RbAu4In6 (space group P-6m2) | DFT-r2SCAN | formation enthalpy -0.3 eV atom⁻¹
CaKCO3F (space group P-6m2, #187), -1% biaxial strain in the (0001) plane | vdW-DF-cx | CBM effective mass 0.61 m₀
GaCdMn6C2 (space group P4/mmm, #123) | DFT-r2SCAN | average DOS within approximately ±0.2 eV of the Fermi level 0.556 states/eV per atom | spin polarization P close to the Fermi level -27.54 % | highest spin moment of any atom 3.370 Bohr magnetons
AlBNP (space group Pmm2, #25) | PBE+D3(BJ) | average DOS within approximately ±0.2 eV of the Fermi level 0.158 states/eV per atom | avg. Fermi velocity vF 8.448 10⁵ m/s
Ca3P2 (space group P-3m1), +1% uniaxial strain along [11-20] | DFT (LDA) | volume per atom 24 Å³ per atom
ordered Mg0.2Cd0.4Zn0.4O (space group C2/m, #12), -1.5% uniaxial strain along [100] | DFT-PBE | lattice parameter a 9.851 Å | b lattice parameter 4.571 Å | cell parameter along the c axis 7.108 Å | ρ 6.633 g/cc | nearest-neighbor distance averaged over all atoms 2.134 Å | shortest bond length from Zn to its first coordination sphere 2.110 Å
ordered Ge0.25Si0.75 (space group R3m, #160) | DFT-PBEsol | volume per atom 21 Å³ per atom
PbSnZr2O6 (space group P4/mmm) | DFT-PBE (remark: doubtful: it includes the strain energy of another functional's geometry) | formation enthalpy -2.4 eV atom⁻¹
HfSeTe (space group P63mc) | rev-vdW-DF2 | formation enthalpy -0.9 eV atom⁻¹
ordered Ge0.25Si0.75O2 (space group P2/m, #10), -1.6% uniaxial strain along [100] | PET-OMat-S (machine-learned potential) | volume per atom 8 Å³ per atom
AuTeI (space group P2_1/c, #14), -1.5% biaxial strain in the (010) plane | PBE0@PBE | calculated energy gap 1.8 eV [expt.: unstrained AuTeI (P21/c): optical gap 0.9 eV (approximate value, spectral reflectance)]
NaNCO (space group R3m, #160), +2.4% uniaxial strain along [0001], other dimensions held | PET-OMat-S (machine-learned potential) | E_strain 2.338 meV/atom | σ (uniaxial, tension positive) 2.033 GPa
SnSi5Ge6 (space group Pm) | GFN1-xTB (tight binding) (remark: doubtful) | CBM effective mass 0.34 m₀
Ir2CoNi5Si8 (space group Pm), +4.5% biaxial strain in the (001) plane, other dimensions held | DFT-PBE | average DOS within approximately ±0.4 eV of the Fermi level 0.363 states/eV per atom | E_strain 59.50 meV/atom | avg. in-plane stress (+ = tension) 14.86 GPa
LaTiO3 (space group P3m1), on the lattice of LaLuO3 | DFT-PBEsol | nearest-neighbor distance averaged over all atoms 2.161 Å | average of the 4 shortest interatomic distances from the Ti site 2.092 Å
ordered Sc0.25Ga0.5Al0.25N (space group Pm, #6) | PET-OMAD-S (machine-learned potential) | volume per atom 12 Å³ per atom
high quartz (silicon dioxide) | DFT (LDA) | volume per atom 14 Å³ per atom [expt.: volume 13.23 Å³/atom (diffraction)]
ordered Hf0.5Zr0.5NbO4 (space group P-4m2, #115), -1.5% biaxial strain in the (001) plane | SevenNet-0 (machine-learned potential) | E_strain 6.484 meV/atom | avg. in-plane stress (+ = tension) -6.171 GPa
delafossite CoPtO2, at 6 GPa | DFT-PBEsol | relative change in volume ΔV/V0 -2.154 %
HfSnO4 (space group Cmmm), -2.25% biaxial strain in the (001) plane, other dimensions held | DFT-PBEsol | total (electronic + ionic) dielectric constant 16
NaH2AlCO5 (space group Imma, #74), +2% uniaxial strain along [001] | DFT-PBEsol | E_strain 0.768 meV/atom | σ (uniaxial, tension positive) 1.379 GPa
SnSi5 (space group I-4m2, #119), -2.4% uniaxial strain along [100] | GFN1-xTB (tight binding) | volume per atom 23 Å³ per atom
Si2C3 (space group R3m, #160) | DFT-PBEsol | lattice parameter a 2.804 Å | cell parameter along the c axis 41.21 Å | ρ 3.275 g/cc | nearest-neighbor distance averaged over all atoms 1.737 Å
Zr4Hf3Ge (space group Pmm2, #25) | MACE-MPA-0 (machine-learned potential) | formation enthalpy -0.1 eV atom⁻¹